DFT results

Calculations on TaNbO5 [Cm] ((001) in-plane biaxial strain of -1.5%) with DFT (r2SCAN) yield a hole mass (harmonic mean over directions) of 1.288 m_e and a mean in-plane stress, positive in tension of -2.619 GPa.
With GLLB-SC, we obtain for a 2D sheet of In2Ga2SSe3 (+1.5% in-plane biaxial strain) (remark: doubtful) a hole mass (harmonic mean over directions) of 4.525 m_e.
With DFT (r2SCAN), we obtain for KScTi2O6 [P4/mmm] a hole mass (harmonic mean over directions) of 1.398 m_e.
With RPBE, we obtain for Ta2O5 [Cmmm] (+3% biaxial strain in the (001) plane) a hole mass (harmonic mean over directions) of 2.230 m_e.
Calculations on Zn5Se2Te3 [Cm] with r2SCAN+D4 yield a hole mass (harmonic mean over directions) of 0.255 m_e.
Calculations on GeC (germanium carbide) [P3m1] ((0001) in-plane biaxial strain of -4.5%) with DFT (r2SCAN) yield a hole mass (harmonic mean over directions) of 0.468 m_e, an energy relative to the unstrained cell of 85.56 meV/atom and a mean in-plane stress, positive in tension of -27.93 GPa.
Calculations on InCu7O4 [C2/m] with DFT (PBE) yield a hole mass (harmonic mean over directions) of 1.462 m_e, a shear modulus (Hill average) of 8.16 GPa, a Young's modulus (Hill average) of 23.66 GPa, a Poisson's ratio (Hill average) of 0.451 and a longitudinal speed of sound in a polycrystal of 3.941 km/s.
In the lab, unstrained MnO2 (P42/mnm) shows an ordered moment of 2.34 μB (for Mn). Calculations on MnO2 (manganese(IV) oxide) [P4_2nm] (+1% axial strain in the [110] direction) with PBE+U yield a hole mass (harmonic mean over directions) of 1.694 m_e and a largest spin moment on one atom of 2.812 μB.
Calculations on MgSiO3 [R3c] (+1.2% biaxial strain in the (0001) plane) with WC yield a hole mass (harmonic mean over directions) of 1.782 m_e.
With DFT (PBEsol), we obtain for Ga4Al2P3As3 [P3m1] (+1% axial strain in the [11-20] direction) a hole mass (harmonic mean over directions) of 0.220 m_e, an energy relative to the unstrained cell of 0.748 meV/atom and a uniaxial stress, positive in tension of 1.188 GPa.
With MS2, we obtain for a 2D sheet of In3GaSe3S (+0.75% in-plane biaxial strain) (remark: doubtful) a hole mass (harmonic mean over directions) of 3.335 m_e.
Calculations on BiAsO4 (bismuth(III) arsenate) [I4_1/a] ((001) in-plane biaxial strain of -2%) with AM05 yield a hole mass (harmonic mean over directions) of 0.930 m_e.
With r2SCAN+rVV10, we obtain for InGaSe2 [P3m1] (-3% uniaxial strain along [11-20]) a hole mass (harmonic mean over directions) of 0.275 m_e.
With r2SCAN+D3(BJ)-ATM, we obtain for Sr2HfSnO6 [Fm-3m] (lattice fixed to that of Sr2HfGeO6) (remark: doubtful) a hole mass (harmonic mean over directions) of 1.130 m_e.
With DFT (PBEsol), we obtain for a sheet of Hf3S4Se2 a hole mass (harmonic mean over directions) of 0.210 m_e.
Calculations on Na3RbF4 [Cmmm] with DFT-LDA (remark: doubtful) yield a hole mass (harmonic mean over directions) of 2.987 m_e.